Compound	Space group	Case	Functional	Remark	Result	experimental value
Ba2PSbSe6	Fm-3m	-	LDA	-	electronic DOS in a window of about ±0.2 eV centered on the Fermi energy 0.657 states/eV per atom	-
YScGa4N6	Cm	-2.4% biaxial strain parallel to (001)	rev-vdW-DF2	doubtful	directionally averaged hole effective mass (harmonic mean) 1.380 m_0	-
zinc-blende gallium antimonide	-	-3% biaxial strain parallel to (111)	PBE	-	total energy per atom referenced to zero strain 19.50 meV per atom; average in-plane stress (σ_xx + σ_yy)/2 (tensile > 0) -3.575 GPa	-
TaMo3S8	P-6m2	-	GFN1-xTB (tight binding)	-	electronic DOS in a window of about ±0.4 eV centered on the Fermi energy 0.220 states/eV per atom; Voigt–Reuss–Hill shear modulus 23.75 GPa; E_VRH 62.35 GPa; elastic modulus C11 149.5 GPa; elastic modulus C12 46.26 GPa; elastic modulus C13 12.52 GPa	-
Ta2MoGa	Fm-3m	-	r2SCAN	-	D(E_F) 1.250 states/eV per atom; mean carrier speed at the Fermi energy 2.893 10⁵ m/s	-
geikielite (magnesium metatitanate)	R-3	-	r2SCAN	-	ε_s 18.0	static permittivity 17 (ceramic, at 1 MHz)
WMn2P12	C2/c	-	PBE	-	average volume per atom 14.5 Å³ per atom	-
sodium selenide (Na2Se)	P63/mmc	P = 0.5 GPa	PBE	-	average volume per atom 23.0 Å³ per atom	Na2Se (Fm-3m) at ambient pressure: volume 26.31 Å³/atom (diffraction)
zinc-blende ZnS	-	+1% biaxial strain parallel to (001)	PBEsol	-	calculated E_g^dir 2.002 eV	unstrained ZnS (sphalerite, F-43m): band gap 3.6 eV (at Γ)
berthierite (FeSb2S4)	-	P = 8 GPa	PET-OMAD-S (machine-learned potential)	-	average volume per atom 17.2 Å³ per atom	FeSb2S4 (Pnma) at ambient pressure: volume 21.65 Å³/atom (diffraction)
In3GaTe2S2	P3m1	-0.75% biaxial strain parallel to (0001)	r2SCAN+D3(BJ)	-	lattice constant a 4.004 Å; lattice parameter c 16.95 Å; density 5.176 g cm⁻³; mean nearest-neighbour (NN) spacing 2.631 Å; minimum first-shell coordination distance d_min of In 2.558 Å; longest In–X distance (X = first-shell neighbor) 2.778 Å	-
InCu7O4	C2/m	-1% biaxial strain parallel to (001)	MACE-MPA-0 (machine-learned potential)	without LO-TO splitting	highest-frequency Γ mode without LO–TO splitting 632 1/cm	-
Li2CuBr3	P-3m1	-	r2SCAN+D3(BJ)	-	average electron effective mass 0.33 m_0	-
La2ScAlO6	P4/mmm	-	PBEsol	doubtful: it includes the strain energy of another functional's geometry	formation energy per atom -3.51 eV atom⁻¹	-
GdAgS2	R3m	-3.6% (0001) biaxial strain, out-of-plane dimension fixed	PBE	-	largest local spin magnetic moment μ_spin 6.776 μ_B; total energy per atom referenced to zero strain 28.08 meV per atom; average in-plane stress (σ_xx + σ_yy)/2 (tensile > 0) -4.867 GPa	-
GaAl2N3	P3m1	-	PBEsol	-	average volume per atom 10.8 Å³ per atom	-
elpasolite dipotassium sodium hexafluoroaluminate	-	+2% biaxial strain parallel to (111)	HSE03	-	calculated bandgap energy 8.90 eV	-
Hf3Nb2WN6	Cmmm	-	PBEsol	-	longest N–X distance (X = first-shell neighbor) 2.226 Å	-
Hg3Bi2	Pn-3m	-	PBE	-	electronic DOS in a window of about ±0.2 eV centered on the Fermi energy 0.620 states/eV per atom	-
BST50 (BaSrTi2O6)	P4/mmm	+2% axial strain along [110] at fixed cross-section	PBE	-	average electron effective mass 0.61 m_0	-
A7 antimony	-	-2% biaxial strain parallel to (0001)	PBE+D3	-	total energy per atom referenced to zero strain 7.945 meV per atom; average in-plane stress (σ_xx + σ_yy)/2 (tensile > 0) -1.851 GPa	-
LaCeH6	R-3m	+3% biaxial strain in the (11-20) plane	PBE	-	average volume per atom 10.9 Å³ per atom	-
HgZnO2	Cmmm	-	r2SCAN	-	average volume per atom 15.2 Å³ per atom	-
PdPtPI	P3m1	-	SevenNet-0 (machine-learned potential)	-	formation energy per atom -0.28 eV atom⁻¹	-